Computed values

When MgBi2O6 (P42/mnm) is measured, the band gap is 1.8 eV (powder, optical band gap). MgBi₂O₆ (P3̄1m, no. 162) was studied in r²SCAN0, where its calculated energy gap equals 3.14 eV.
Within mBEEF, CuPt₄ (I4/m, no. 87) is found to have a calculated energy gap of 0.00 eV.
Within HISS, InB3SbAs3 (Pm) (remark: doubtful) is found to have a calculated minimum direct energy gap of 0.915 eV.
Na2CaGeCl6 (R3) was studied in PET-OMAD-S (machine-learned potential), where its c44 equals 13.87 GPa, its polycrystalline Poisson's ratio ν (Hill average) equals 0.340, its speed of sound (longitudinal, polycrystalline) equals 4.112 km/s, its aggregate shear-wave velocity V_S equals 2.023 km/s and its Debye temperature from elastic wave velocities equals 230.2 K.
MnZnSi (I4/mmm, no. 139) was studied in HSE12s, where its calculated energy gap equals 0.00 eV.
Within WC, SnGe₅C₂ (Cmm2, no. 35) (at 8 GPa) is found to have a volume of 16.6 Å^3/atom.
defect zinc-blende Si₃P₄ was studied in PET-OMAD-S (machine-learned potential), where its E_form equals -0.13 eV atom⁻¹.
Within r2SCAN meta-GGA, MoSn₂ (I4/mcm, no. 140) is found to have a volume of 20.8 Å^3/atom.
Nb₈In (Fmmm, no. 69) was studied in r2SCAN meta-GGA, where its ρ_calc equals 8.610 g/cm^3, its mean NN distance equals 2.833 Å, its cell parameter a equals 4.677 Å, its lattice constant b equals 9.936 Å, its length of lattice vector c equals 14.24 Å and its mean distance between the indium site and the 14 closest atoms equals 3.072 Å.
When BaFBr (P4/nmm) is measured, the density is 4.96 g/cm³ (291 K) and a = 4.503, c = 7.435 Å (PbFCl type). matlockite-type BaFBr (P4/nmm) was studied in r2SCAN meta-GGA, where its ρ_calc equals 5.144 g/cm^3, its mean NN distance equals 2.917 Å, its cell parameter a equals 4.522 Å, its length of lattice vector c equals 7.457 Å and its mean distance between the barium site and the 4 closest atoms equals 2.670 Å.
Ti₃NbAl₄ (Pm, no. 6) was studied in GGA-PBEsol, where its K_0 equals 129 GPa.
GaAl₂N₃ (Immm, no. 71) (uniaxial strain ∥ [010]: -1.6%) was studied in r2SCAN meta-GGA, where its maximum first-shell Al–neighbour separation r_max equals 2.066 Å and its strain averaged over the two transverse directions equals 0.507 %.
Within sX-LDA, HfIrBi (F-43m) (on the lattice of HfCoBi) is found to have a calculated minimum direct energy gap of 1.098 eV.
Ba₄Hf₃ZrO₁₂ (P4/mmm, no. 123) was studied in MN12-SX, where its calculated energy gap equals 5.12 eV.
LiCd₂AlSe₄ (I4̄, no. 82) was studied in GGA-PBEsol, where its volume equals 25.2 Å^3/atom.
Within r2SCAN meta-GGA, Ga3InNAs3 (Amm2) is found to have a D(E) averaged from about 0.2 eV below to about 0.2 eV above E_F of 0.177 states/eV per atom.
TaVMn4Ga2 (I4/mmm) was studied in GGA-PBEsol (remark: doubtful; without LO-TO splitting), where its top zone-centre optical mode equals 310 cm^-1.
Hf₂NiAu (P4mm, no. 99) was studied in r²SCAN-L (remark: doubtful: it includes the strain energy of another functional's geometry), where its E_form equals -0.39 eV atom⁻¹.
Within GGA-PBEsol, Ga2Al2PBi3 (Amm2) is found to have a volume of 28.6 Å^3/atom.
RuGe₂ (C2/m, no. 12) (at 20 GPa) was studied in HSE03 (remark: without LO-TO splitting), where its top zone-centre optical mode equals 400 cm^-1.
Ga₃AlP₃As (Amm2, no. 38) was studied in r2SCAN meta-GGA, where its E_form equals -0.55 eV atom⁻¹.
Ni₈Ga (I4/mmm, no. 139) was studied in GGA-PBEsol, where its lowest zone-center optical phonon frequency (negative if imaginary) equals 167.2 cm^-1.
Within rMGGAC, Na2HgTe2 (I4/mmm) is found to have a lowest photon energy hν with α ≥ 10 μm⁻¹ of 3.303 eV, a reflectance at 589 nm of 16.81 %, a real part of the complex refractive index at 589 nm of 2.390, a k at 589 nm of 0.014, a real part of the complex refractive index at 193 nm of 1.499 and a k at 193 nm of 1.727.
Within r2SCAN meta-GGA, CsLiOsO4 (I-4) is found to have a ρ_calc of 4.394 g/cm^3, a mean NN distance of 1.995 Å, a cell parameter a of 6.169 Å, a length of lattice vector c of 7.826 Å and a mean distance between the lithium site and the 4 closest atoms of 2.041 Å.
K₂ScRuO₆ (Amm2, no. 38) was studied in HSE06 hybrid DFT (remark: doubtful: the cells may be in different spin or electronic states, so their differences needn't come from the stated change), where its D(E) averaged from about 0.2 eV below to about 0.2 eV above E_F equals 0.203 states/eV per atom, its DOS spin polarization near E_F equals 100 % and its largest atomic spin magnetic moment equals 0.776 Bohr magnetons.
Ba₂SrV₂O₈ (R3̄m, no. 166) was studied in HSE06+BSE, where its E_b^exc of the direct-exciton ground state equals 1.990 eV, its E_X (lowest bright state) equals 3.766 eV and its n at 589 nm including e–h interaction equals 1.985.
FrNa₂AsO₄ (I4̄2m, no. 121) was studied in r2SCAN meta-GGA, where its volume equals 17.3 Å^3/atom.
Hf₄SiC₂S (P6̄m2, no. 187) was studied in GGA-PBEsol, where its room-temperature resistivity equals 39.6 micro-ohm cm.
AgAuAl2Se4 (I-4) was studied in TASK, where its calculated energy gap equals 1.91 eV.
Within r2SCAN meta-GGA, Ag₂YBiTe₄ (P2/m, no. 10) is found to have a volume of 29.5 Å^3/atom.
Ca₂YMg₃ (P4/mmm, no. 123) was studied in HISS, where its D(E) averaged from about 0.2 eV below to about 0.2 eV above E_F equals 0.714 states/eV per atom.
Within PBEsol on HSE06 bands + SOC, Y2O2Se (P-3m1) (+3.6% biaxial strain in the (0001) plane) is found to have a one-third of the trace of the electron mobility tensor at 300 K of 38.36 cm² V⁻¹ s⁻¹, an electron mobility (strain-plane average, 300 K) of 39.62 cm² V⁻¹ s⁻¹ and an out-of-plane electron mobility at 300 K under in-plane strain of 35.83 cm² V⁻¹ s⁻¹.